formula	symmetry	case	theory	volume [Å³/atom]	expt.
Li2MgPb	Fm-3m	-	DFT-r2SCAN	19	volume = 19.49 Å³/atom (diffraction)
YScInN3	Pmmm	-	PET-MAD-S 1.6+D3(BJ) (machine-learned potential)	13	-
cubic indium mononitride	-	-	PET-OMAD-S+D3(BJ) (machine-learned potential)	15	InN (P63mc): volume = 15.39 Å³/atom (diffraction)
TaTiO4	#119	-	SevenNet-0 (machine-learned potential)	13	-
NiCoRu	#156	-	DFT-PBEsol	12	-
NbTiLaKO6	#216	-	DFT-PBEsol	12	-
Zr3CN2	Immm	+2% uniaxial strain along [001]	CHGNet 0.3.0 (machine-learned potential)	13	-
YInGa2N4	Pmmm	-	vdW-DF	13	-